compound & space group & system & experimental value & theory & calculated energy gap [eV] \\
\hline
H4MnO2BrCl & Cm & - & - & RPBE & 2.30 \\
SnGe2SiO8 & #6 & - & - & PBE0@PBE & 4.48 \\
Pt3Pd3Si2Ge & P-6 & - & - & MS2 & 0.00 \\
SnSiO4 & #31 & (100) facet, film thickness 7.5 Å & - & RPBE & 0.35 \\
Pt & - & (001) facet, film thickness 15.7 Å & bulk Pt (Fm-3m): band gap 0 eV (a metal, no gap) & WC & 0.00 \\
SnHfO3 & R-3 & - & - & rev-vdW-DF2 & 2.30 \\
AgSbSeTe & #156 & (11-20) facet, film thickness 4.2 Å & - & HSE06@PBE & 2.38 \\
ZnSeO4 & #13 & - & - & WC & 0.30 \\
berndtite (SnS2) & #164 & ultrathin sheet, 3 monolayers & SnS2 (P-3m1): band gap 2.27 eV (monolayer) & HSE06@PBE & 2.27 \\
cubic LaH2 & - & - & band gap 0 eV (metallic, no gap) & WC & 0.00 \\
CsSrBr3 & #62 & - & - & HSE06@PBE & 5.84 \\
SbSI & P21/m & - & SbSI (paraelectric orthorhombic Pnma): band gap 1.89 eV (single crystal, 300 K, optical absorption spectroscopy) & GGA-PBEsol & 1.30 \\